Task: estimate the DD-r²SCANH result for CsNaSeF6 (P312).
Answer: calculated smallest direct gap 8.666 eV

Task: estimate the HSE result for SrMg2PAs (P3m1, No. 156) (same cell size and shape as CaMg2PAs).
Answer: calculated smallest direct gap 2.930 eV

Q: What does GW (G0W0@r²SCAN) give for Bi2SSeTe (P2_1/m, No. 11)?
A: The calculated smallest direct gap is 1.008 eV.

Task: estimate the HSE result for orthorhombic tungstic oxide (Pbcn, No. 60).
Answer: calculated smallest direct gap 2.802 eV
As measured, WO3 (P21/c) has a smallest direct gap of 3.5 eV (direct optical gap, photoelectrochemical).

Q: What does HSE give for half-Heusler TiPtGe (F-43m) (+3% biaxial strain in the (110) plane)?
A: The calculated smallest direct gap is 2.240 eV.

Task: estimate the GGA-PBEsol result for BaCaC4N4S4 (C2, No. 5).
Answer: calculated smallest direct gap 3.423 eV

Q: What does rVV10 give for Hf2Zr2S3Se5 (P3m1, No. 156) ((0001) in-plane biaxial strain of +3%, no out-of-plane cell relaxation)?
A: The calculated smallest direct gap is 1.032 eV.

Q: What does SCAN+rVV10 give for Lu2O2Te (P-3m1)?
A: The calculated smallest direct gap is 0.613 eV.

Task: estimate the DD-RSH-CAM result for wurtzite zinc telluride (uniaxially strained by +4.5% along [0001], zero transverse strain).
Answer: calculated smallest direct gap 2.057 eV
In the lab, ZnTe (P63mc) shows a band gap of 2.3 eV (nanostructure, micro-photoluminescence of single nanowires at room temperature).

Q: What does r²SCAN-L give for Sr2TeH2 (I4/mmm)?
A: The calculated smallest direct gap is 2.142 eV.

Q: What does HSE give for orthorhombic ZnGeN2 (Pna21)?
A: The calculated smallest direct gap is 3.290 eV.
In experiments on it, the band gap is 3.2 eV.

Task: estimate the HSE result for MgZrIrTl (F-43m, No. 216) (same cell size and shape as MgZrIrAl).
Answer: calculated smallest direct gap 1.954 eV

Q: What does HSE give for NaCl-type cadmium selenide ((001) plane strained biaxially by -1%) (remark: doubtful)?
A: The calculated smallest direct gap is 2.014 eV.
Measurements on unstrained CdSe (P63mc) find a band gap of 1.8 eV (295 K).

Q: What does GW (G0W0@PBE) give for InAlN2 (R3m) (+3% biaxial strain in the (10-10) plane, other dimensions held)?
A: The calculated smallest direct gap is 1.272 eV.
In experiments on Al0.5In0.5N (alloy, wurtzite, P63mc), the optical gap is 2.56 eV (film, sputtered on sapphire, degenerate n-type 10^20-10^21 cm-3, Burstein-Moss shifted).

Q: What does GGA-PBEsol give for BaCaGe4Se10 (P1, No. 1)?
A: The calculated smallest direct gap is 0.399 eV.

Task: estimate the WC result for Ba2MgTe2F2 (P-4m2, No. 115).
Answer: calculated smallest direct gap 2.263 eV